half-Heusler ErPdBi by OFR2 → bulk modulus 94 GPa
scheelite-type PbWO4 (I41/a) by vdW-DF3-opt2 → bulk modulus 74 GPa; vs expt.: bulk modulus = 67 GPa
A15 trimolybdenum silicide by PBE → bulk modulus 250 GPa
cubic vanadium nitride by HSEsol → bulk modulus 286 GPa; vs expt.: VN (Fm-3m): bulk modulus = 267.7 GPa (film, from elastic constants measured by line-focus acoustic microscopy)
rock-salt ZrC (Fm-3m) by PBE0 → bulk modulus 239 GPa; vs expt.: bulk modulus = 214.2 GPa (NaCl type (B1), 298 K, sample density 6.118 g/cm3)
orthorhombic perovskite scandium aluminate by PBE0 → bulk modulus 229 GPa; vs expt.: bulk modulus = 218 GPa (orthorhombic perovskite, 298 K)
Fe7C3 (Pnma) by LDA → bulk modulus 289 GPa; vs expt.: Fe7C3 (hexagonal, ferromagnetic, P63mc): bulk modulus = 201 GPa (300 K, powder XRD in diamond-anvil cell and multi-anvil press)
hexagonal close-packed terbium by vdW-DF2 → bulk modulus 40 GPa; vs expt.: bulk modulus = 39.9 GPa (298 K, isothermal)
Mn2SiO4 (Pnma) by optB86b-vdW → bulk modulus 123 GPa; vs expt.: bulk modulus = 128.8 GPa (olivine, single crystal, 298 K, adiabatic, Hill average of single-crystal constants, resonance)
chalcopyrite copper gallium diselenide, single point on the r2SCAN geometry by AFQMC, under hydrostatic pressure (remark: in a supercell of 8 atoms, carried to the infinite crystal by the RPA) → bulk modulus 78 GPa; vs expt.: bulk modulus = 71 GPa (chalcopyrite)
sursassite Mn2Al3Si3O11(OH)3 by BLYP → bulk modulus 116 GPa
aragonite-type strontium carbonate by revPBE+D3 → bulk modulus 58 GPa; vs expt.: bulk modulus = 58 GPa (strontianite, diamond-anvil direct volume measurement)
zinc-blende InAs (F-43m) by r²SCAN → bulk modulus 57 GPa; vs expt.: bulk modulus = 60 GPa (zincblende)
phenacite (beryllium silicate) by revTPSS → bulk modulus 179 GPa; vs expt.: bulk modulus = 212.8 GPa (phenacite, single crystal, 298 K, adiabatic)
PbFCl-type strontium fluorochloride by revPBE+D3 → bulk modulus 49 GPa; vs expt.: bulk modulus = 61 GPa
rock-salt lithium chloride (Fm-3m) by LDA → bulk modulus 41 GPa; vs expt.: bulk modulus = 29.8 GPa (rocksalt, 293 K)
CsCl-type TmCd by optB86b-vdW → bulk modulus 67 GPa
rutile-type manganese(II) fluoride by PBEsol → bulk modulus 94 GPa; vs expt.: bulk modulus = 89.81 GPa (rutile, 298 K, adiabatic, Hill average from single-crystal elastic constants, ultrasonic pulse)
magnetite (iron(II,III) oxide) (Fd-3m) by revPBE+D3 (remark: D3 may have made this false) → bulk modulus 171 GPa; vs expt.: bulk modulus = 183.4 GPa
C49 zirconium disilicide by BEEF-vdW → bulk modulus 127 GPa
rutile cobalt(II) fluoride by r²SCAN → bulk modulus 117 GPa; vs expt.: bulk modulus = 102 GPa
copper (Cu) by PBEsol → bulk modulus 169 GPa; vs expt.: bulk modulus = 138 GPa (fcc)
B2 cesium bromide by PBEsol, Reuss's bound at 300 K, on the crystal relaxed again in that → bulk modulus 12 GPa; vs expt.: bulk modulus = 15.8 GPa (single crystal, 286 K, from single-crystal elastic constants)
NaNO2 (Imm2) by MS2, Reuss's bound, as under hydrostatic pressure → bulk modulus 28 GPa; vs expt.: bulk modulus = 21.9 GPa (single crystal, diamond-anvil single-crystal XRD)
tetragonal CsPb2Br5 (I4/mcm) by r²SCAN → bulk modulus 15 GPa; vs expt.: bulk modulus = 11.5 GPa (tetragonal layered, high-pressure diffraction)
cubic ceria by PBE → bulk modulus 174 GPa; vs expt.: bulk modulus = 204 GPa (fluorite, 300 K)
pyrochlore Y2Ti2O7 (Fd-3m) by B3LYP → bulk modulus 197 GPa; vs expt.: bulk modulus = 204 GPa (high-pressure X-ray diffraction)
NaVSi2O6 (C2/c) by HSE06+D3 → bulk modulus 129 GPa; vs expt.: bulk modulus = 114.7 GPa (single crystal, single-crystal XRD in diamond-anvil cell to 11 GPa)
cyanospinel potassium tetracyanozincate by AM05 → bulk modulus 15 GPa
Ti2GeC MAX phase (P63/mmc) by PBE0 → bulk modulus 175 GPa; vs expt.: bulk modulus = 211 GPa (MAX phase)
manganese metasilicate clinopyroxene by optB86b-vdW → bulk modulus 85 GPa; vs expt.: bulk modulus = 102 GPa (clinopyroxene P21/c)
pyrochlore lanthanum zirconate by revPBE → bulk modulus 149 GPa; vs expt.: bulk modulus = 168 GPa (powder, synchrotron XRD in a diamond anvil cell)